Computed values

## tetragonal Ti2VHfN4 (No. 139)
PBEsol results
remark: not the ground state; doubtful
calculated band gap: 0.00 eV

## trigonal TlGeSbCl6 (No. 149)
DD-r²SCANH results
calculated band gap: 4.19 eV

## rhombohedral AgB (No. 166)
LDA results
calculated band gap: 0.00 eV

## Mg2STe (R-3m)
vdW-DF2 results
calculated band gap: 0.34 eV

## trigonal Ta3Ge2Sn (No. 156)
LDA results
calculated band gap: 0.00 eV

## rhombohedral barium orthovanadate (No. 166), -1% biaxial strain in the (0001) plane
r²SCAN+SOC results
calculated band gap: 4.19 eV
experiment: unstrained Ba3V2O8 (R-3m): band gap = 3.8 eV (powder, diffuse reflectance)

## trigonal In2Al2YLa (No. 164)
HSE06 results
calculated band gap: 0.00 eV

## monoclinic AlGaSc2N4 (No. 10)
optB88-vdW results
calculated band gap: 1.14 eV

## orthorhombic YMgNO (No. 26)
PBEsol results
calculated band gap: 1.37 eV

## tetragonal In2CdSiN4 (No. 121), at 10 GPa
LDA results
calculated band gap: 0.66 eV

## monoclinic AlSc2Cu3O6 (No. 12)
HSE06 results
calculated band gap: 3.56 eV

## Ni6Au3Zn2Cu (C2/m)
PBEsol results
calculated band gap: 0.00 eV